DFT results

Within DFT (r2SCAN), VFe2Pd6 [Fmmm] (remark: doubtful) is found to have a net magnetic moment of 0.63 μB/atom.
Indium replacing tin (In_Sn) (site 2 of 2) in MgSn3 [I4/mmm, tetragonal] (1 in 24) was studied in DFT-PBEsol, where its substitution energy equals -0.05 eV.
Zn2ScAs2 [P-3m1, trigonal] was studied in DFT-PBEsol, where its density of states within about 0.4 eV of the Fermi level equals 0.410 states/eV per atom.
Measurements on GeBi2Te4 (R-3m) find a volume of 29.61 Å³/atom (diffraction). GeBi2Te4 [I-4m2, tetragonal] was studied in DFT (LDA), where its volume equals 31.9 Å³/atom.
Within PBEsol+DMFT, CaPtPdGa2 [P4/nmm, tetragonal] is found to have a largest lasting moment of a d shell in the paramagnet of 0.013 μB and a largest instantaneous moment of a d shell of 0.695 μB.
Within optB88-vdW, an ultrathin sheet of PtSnNb2S8 [Pm, monoclinic] (1 layer) is found to have a work function of 6.04 eV.
CdInSbSe [R3m, rhombohedral] was studied in PET-OMat-S (machine-learned potential), where its lowest optical phonon at the zone centre (negative if imaginary) equals 33.14 cm⁻¹.
Within MACE-MPA-0 (machine-learned potential), a neutral missing germanium atom (v_Ge) in YbMn2Ge2 [I4/mmm, tetragonal] (25-atom cell, from the pure elements) is found to have a formation energy of 2.39 eV.
Neutral interstitial hydrogen (H_i) in In7P5Sb2 [P1, triclinic] (28-atom cell, from the pure elements) was studied in r2SCAN+rVV10+SOC (remark: doubtful: it includes the strain energy of another functional's geometry), where its formation energy equals 1.50 eV.
Within DFT (r2SCAN), the (110) surface of MgW4Ir5 [P4/mmm] (7.9 Å film) is found to have a mean distance to the nearest neighbour of 2.639 Å, a distance between the film's outermost nuclei of 6.838 Å and a shortest distance between two atoms of 2.553 Å.
Within DFT (r2SCAN), a neutral N interstitial in BaAuZnIn [R3m] (32-atom cell, from the pure elements) is found to have a formation energy of -0.59 eV.
A (110) film of Mg4ZnGa (about 12 Å thick, with Al for the outermost Ga) was studied in DFT (r2SCAN), where its work function equals 3.90 eV.